DFT results

We ran PBE on a Pb dopant on an In site (site 1 of 2) in In3N4Y (space group No. 47) (8.33% Pb doping) and found that its average DOS within approximately ±0.4 eV of the Fermi level is 0.081 states/eV per atom.
When an Au dopant on a Cu site in S-Al2CuMg (25% Au doping) is calculated with r2SCAN+rVV10, the average DOS within approximately ±0.4 eV of the Fermi level is 0.258 states/eV per atom.
When a neutral vacancy on the Pd sublattice (11-fold site) in AsPd2 (space group No. 157) (27 atoms/cell) is calculated with PBEsol, the average DOS within approximately ±0.4 eV of the Fermi level is 0.498 states/eV per atom.
We ran PBEsol on cubic antiperovskite AuCa3N and found that its average DOS within approximately ±0.4 eV of the Fermi level is 0.515 states/eV per atom.
We ran LAK on neutral O at an interstitial site in hexagonal close-packed Os (36 atoms/cell) (remark: doubtful) and found that its average DOS within approximately ±0.4 eV of the Fermi level is 0.504 states/eV per atom.
We ran PBEsol on a neutral Sn vacancy in Fe3Sn (space group P63/mmc) (24-atom cell) and found that its average DOS within approximately ±0.4 eV of the Fermi level is 0.752 states/eV per atom, its degree of spin polarisation around EF is -26.57 %, its M_tot per cell is 41.13 Bohr magnetons and its largest on-site spin moment is 2.367 Bohr magnetons.
We ran r2SCAN+SOC on Bi substituting for Hg in Ba2CuHgS4 (space group P4/mmm) (1 in 4) (remark: doubtful) and found that its average DOS within approximately ±0.4 eV of the Fermi level is 0.205 states/eV per atom.
We ran GFN1-xTB (tight binding) on NbSSe7TaW2 (space group No. 6) and found that its average DOS within approximately ±0.4 eV of the Fermi level is 0.477 states/eV per atom, its G_VRH is 24.66 GPa, its E_VRH is 64.42 GPa, its maximum phonon frequency at Γ (simulation cell) is 387.6 cm^-1 and its Poisson's ratio νH in the Hill approximation is 0.306.
When BNaPt3 (space group No. 191) is calculated with LAK, the average DOS within approximately ±0.4 eV of the Fermi level is 0.269 states/eV per atom.
We ran r2SCAN on a Ta dopant on a Nb site (site 1 of 2) in N5Nb4Ti (space group No. 139) (1 of 20 replaced) and found that its average DOS within approximately ±0.4 eV of the Fermi level is 0.400 states/eV per atom.
We ran LDA on orthorhombic B2Os and found that its average DOS within approximately ±0.4 eV of the Fermi level is 0.224 states/eV per atom.
We ran r2SCAN on Ga substituting for Si (9-fold site) in HfReSi (space group P-62m) (11.1% Ga) and found that its average DOS within approximately ±0.4 eV of the Fermi level is 0.332 states/eV per atom.
When a Bi dopant on a Se site (site 3 of 5) in SSe5Ti2Zr (space group No. 156) (20% Bi doping) is calculated with r2SCAN, the average DOS within approximately ±0.4 eV of the Fermi level is 0.321 states/eV per atom.
We ran SCAN on LaS (space group No. 71) and found that its average DOS within approximately ±0.4 eV of the Fermi level is 0.493 states/eV per atom.
We ran PBEsol on BiCu2Sn (space group No. 187) (remark: doubtful) and found that its average DOS within approximately ±0.4 eV of the Fermi level is 0.381 states/eV per atom.
When a Ga dopant on a Pt site in IrPt4 (space group No. 87) (25% Ga doping) is calculated with r2SCAN, the average DOS within approximately ±0.4 eV of the Fermi level is 0.901 states/eV per atom.
We ran r2SCAN+SOC on F substituting for C in TiTaCN (space group R3m) (1 in 7) and found that its average DOS within approximately ±0.4 eV of the Fermi level is 0.356 states/eV per atom.
When Zr substituting for Na in NaCuAs (space group P63/mmc) (1 in 8) is calculated with PBEsol (remark: doubtful), the average DOS within approximately ±0.4 eV of the Fermi level is 0.421 states/eV per atom.
Experiment gives Fe2Lu (Fd-3m) an ordered moment of 1.67 μB (for Fe, polarized neutron scattering). When C15 Fe2Lu (space group No. 227) is calculated with PBEsol, the average DOS within approximately ±0.4 eV of the Fermi level is 0.930 states/eV per atom, the degree of spin polarisation around EF is -4.86 % and the largest on-site spin moment is 1.785 Bohr magnetons.
When G-phase Ge7Ni16Ti6 is calculated with r2SCAN, the average DOS within approximately ±0.4 eV of the Fermi level is 0.653 states/eV per atom.
When a Sr dopant on a Lu site in cubic Laves phase Al2Lu (space group No. 227) (1 of 8 replaced) is calculated with r2SCAN, the average DOS within approximately ±0.4 eV of the Fermi level is 0.446 states/eV per atom.
When Ca3Sr5 (space group No. 139) is calculated with PBE, the average DOS within approximately ±0.4 eV of the Fermi level is 1.276 states/eV per atom.
We ran r2SCAN on a neutral vacancy on the C sublattice (site 1 of 2) in C2Ge3Si5 (space group No. 8) (30 atoms/cell) and found that its average DOS within approximately ±0.4 eV of the Fermi level is 0.161 states/eV per atom.
We ran PBEsol on AlInPSb (space group No. 160) and found that its average DOS within approximately ±0.4 eV of the Fermi level is 0.114 states/eV per atom.